DFT results

formula	symmetry	system	functional	result	experiment
intermetallic BaSrPdAl	No. 160	-	PET-OMat-S (machine-learned potential)	E_form -0.46 eV atom⁻¹	-
Rb2Cu2TiS4	P42/mcm	P substituting for S, 6.25% P	PBEsol	calculated widest gap in the density of states around EF 1.180 eV; calculated gap between the highest occupied and lowest unoccupied levels 0.170 eV	undoped Rb2Cu2TiS4 (P42/mcm): band gap 2.19 eV (optical absorption)
magnesium cadmium telluride MgCd7Te8	No. 121	-	r2SCAN+rVV10	calculated widest gap in the density of states around EF 1.342 eV; calculated gap between the highest occupied and lowest unoccupied levels 1.342 eV	-
copper cobalt selenide Cu3CoSe4	No. 215	-	r2SCAN	average DOS within approximately ±0.4 eV of the Fermi level 0.632 states/eV per atom; spin polarization near the Fermi level -5.07 %; largest local magnetic moment (spin contribution) 2.246 μB	-